Calculated properties

crystal & space group & case & functional & remark & result & expt. \\
\hline
AgInSiSe4 & I-4 & - & PBEsol & doubtful & static relative permittivity 11.6 & - \\
MnO & Cm & at 2 GPa & PET-OMat-S (machine-learned potential) & doubtful & cell volume per atom 14.0 Å³/atom & MnO (Fm-3m) at ambient pressure: volume 10.97 Å³/atom (diffraction) \\
RuCoCuAl & P4mm & +6.75% shear strain between [001] and [110] & PBEsol+DMFT & - & maximum long-time d-shell magnetic moment in the paramagnetic phase 0.503 Bohr magnetons; max. d-shell μ_inst 1.496 Bohr magnetons; quasiparticle mass enhancement 1.585 & - \\
BaTiP2 & P4/nmm & - & PBEsol & - & DOS within ~0.2 eV of EF 0.116 states/eV per atom & - \\